Calculated properties

Q: What does PET-OMat-S (machine-learned potential) give for spinel ZnCr2S4 (Fd-3m)?
A: The E_form is -0.78 eV/atom.

Task: estimate the DFT-PBE result for HfZr2TiO8 (C222).
Answer: E_form -3.37 eV/atom

Task: estimate the MACE-MPA-0 (machine-learned potential) result for a sheet of Hf2TeSeS2.
Answer: E_form -1.35 eV/atom

Q: What does optB88-vdW give for TiSn2SiO8 (P3m1) (remark: doubtful: it includes the strain energy of another functional's geometry)?
A: The E_form is -1.99 eV/atom.

Task: estimate the DFT-r2SCAN result for MgZnCd2O4 (Pm).
Answer: E_form -1.73 eV/atom

Q: What does PET-OMat-S (machine-learned potential) give for PbSi3Sn4 (Cm)?
A: The E_form is 0.21 eV/atom.

Q: What does PET-OMat-S (machine-learned potential) give for NiCuAl2 (Imm2)?
A: The E_form is -0.32 eV/atom.

Q: What does MACE-MPA-0+D3(BJ) (machine-learned potential) give for a 2D sheet of rhombohedral MoS2 (1 layer)?
A: The E_form is -0.89 eV/atom.

Task: estimate the PET-OMAD-S (machine-learned potential) result for β-MoSi2 (P6_222).
Answer: E_form -0.58 eV/atom
Measurements on MoSi2 (I4/mmm) find a formation enthalpy of -131 kJ/mol (298 K, thermochemical tables).

Task: estimate the DFT-PBEsol result for Sn2S3Te (R-3m).
Answer: E_form -0.33 eV/atom

Q: What does DFT-PBEsol give for GeSiCSn (P3m1) (remark: doubtful: it includes the strain energy of another functional's geometry)?
A: The E_form is 0.39 eV/atom.

Task: estimate the DFT-PBEsol result for TiMo3C3N (P3m1).
Answer: E_form -0.29 eV/atom